crystal & symmetry & system & method & remark & highest-frequency Γ mode without LO–TO splitting [cm⁻¹] & observed \\
\hline
tetragonal V$_2$Ni$_4$Al$_3$Ga$_3$ & I4/mmm, #139 & - & r2SCAN meta-GGA & without LO-TO splitting & 343 & - \\
Cd2PbS2Te & I-4m2 & - & HSE06 hybrid DFT & without LO-TO splitting & 251 & - \\
hexagonal Hf$_2$SiN & P6$_3$/mmc, #194 & - & MACE-MPA-0 (machine-learned potential) & without LO-TO splitting & 325 & - \\
tetragonal MgZr$_4$Ag & P4/mmm, #123 & - & HSE06 hybrid DFT & without LO-TO splitting & 215 & - \\
rhombohedral ordered Cd$_{0.25}$Zn$_{0.75}$S & R3m, #160 & at 0.5 GPa & r2SCAN meta-GGA & without LO-TO splitting & 347 & - \\
rhombohedral ordered Sn$_{0.2}$Si$_{0.3}$Ge$_{0.5}$ & R3m, #160 & [0001]–[1$\bar{1}$00] shear strain: +1.5% & PET-OMAD-S (machine-learned potential) & without LO-TO splitting & 378 & - \\
Be2CuGaS4 & I-42m & - & r2SCAN meta-GGA & without LO-TO splitting & 557 & - \\
polar orthorhombic hafnia & Pca2$_1$, #29 & -1% uniaxial strain parallel to [010] & GGA-PBEsol & without LO-TO splitting & 744 & unstrained HfO2 (monoclinic, P21/c): highest zone-centre phonon = 774 cm⁻¹ (highest Raman-active mode, Raman spectroscopy) \\
triclinic Be$_2$Zn$_4$Se$_4$STe & P1, #1 & - & GGA-PBEsol & without LO-TO splitting & 476 & - \\
orthorhombic TaNb$_3$V$_4$Al$_4$ & Pmm2, #25 & under biaxial strain of +0.5% in the (001) plane & r2SCAN meta-GGA & without LO-TO splitting & 514 & - \\
orthorhombic In$_2$GaBSb$_2$As$_2$ & Pmm2, #25 & at the lattice parameters of In$_2$GaBSb$_2$P$_2$ & PET-OMAD-S (machine-learned potential) & doubtful: it relaxed to a cell whose proportions differ from the given one's by over 8%; without LO-TO splitting & 565 & - \\
orthorhombic Mo$_2$RhAg & Pmmm, #47 & - & r2SCAN meta-GGA & without LO-TO splitting & 231 & - \\
orthorhombic Li$_2$CsCl$_3$ & Immm, #71 & at the lattice parameters of Li$_2$TlCl$_3$ & GGA-PBEsol & without LO-TO splitting & 382 & - \\
KRhSe2 & R3m & -1.5% biaxial strain in the (0001) plane & rev-vdW-DF2 & without LO-TO splitting & 237 & - \\
rhombohedral Pb$_4$MgS$_5$ & R$\bar{3}$m, #166 & - & HSE06 hybrid DFT & without LO-TO splitting & 287 & - \\
MgCo2P2 & I4/mmm & - & HSE06 hybrid DFT & without LO-TO splitting & 554 & - \\
ZnCu$_2$GeS$_3$Te & #8 & - & r2SCAN meta-GGA & without LO-TO splitting & 351 & - \\
orthorhombic Nb$_2$ZnGa$_5$ & Cmmm, #65 & - & PET-MAD-S 1.6 (machine-learned potential) & without LO-TO splitting & 262 & - \\
rhombohedral ordered Sn$_{0.6}$Ge$_{0.2}$Si$_{0.2}$ & R3m, #160 & [1$\bar{1}$00]–[0001] shear strain: +3.6% & GFN1-xTB (tight binding) & without LO-TO splitting & 374 & - \\
Hg2GeSiAs4 & I-4 & -1% uniaxial strain along [001] & PET-OMat-S (machine-learned potential) & without LO-TO splitting & 348 & - \\
monoclinic Mg$_2$ZnN$_2$ & C2/m, #12 & - & r2SCAN meta-GGA & without LO-TO splitting & 687 & - \\
CuCdAlS3 & Cm & -2% biaxial strain in the (001) plane & HSE06 hybrid DFT & without LO-TO splitting & 478 & - \\
cubic Y$_3$InO & Pm$\bar{3}$m, #221 & - & GGA-PBEsol & without LO-TO splitting & 406 & - \\
trigonal SrRu$_2$O$_6$ & P$\bar{3}$1m, #162 & - & DFT-LDA & without LO-TO splitting & 672 & highest zone-centre phonon = 632.5 cm⁻¹ (layered hexagonal, Ru honeycomb, powder, 300 K, polarized Raman) \\
CrPt2 & Immm & - & GGA-PBEsol & not the ground state; doubtful; without LO-TO splitting & 207 & - \\
MoAl2 & Cmmm & - & SevenNet-l3i5 (machine-learned potential) & without LO-TO splitting & 366 & - \\
LN-type zinc metatitanate & - & +1.6% uniaxial deformation along [1$\bar{1}$00], cell otherwise fixed & GGA-PBEsol & without LO-TO splitting & 754 & - \\
trigonal LaY$_2$NC$_2$ & P$\bar{3}$m1, #164 & under biaxial strain of +1% in the (0001) plane & GGA-PBEsol & without LO-TO splitting & 452 & - \\
YNb3Al8 & R3m & - & GGA-PBEsol & without LO-TO splitting & 522 & - \\
CaMo2O4 & I41/amd & +3.6% uniaxial strain along [100], other dimensions held & HSE06 hybrid DFT & without LO-TO splitting & 573 & - \\
rhombohedral BaPdCdGa & R3m, #160 & - & HSE06 hybrid DFT & without LO-TO splitting & 160 & - \\
α-silver gallium oxide & R$\bar{3}$m, #166 & - & GGA-PBEsol & without LO-TO splitting & 653 & highest zone-centre phonon = 674 cm⁻¹ (3-layer polytype, powder, Raman) \\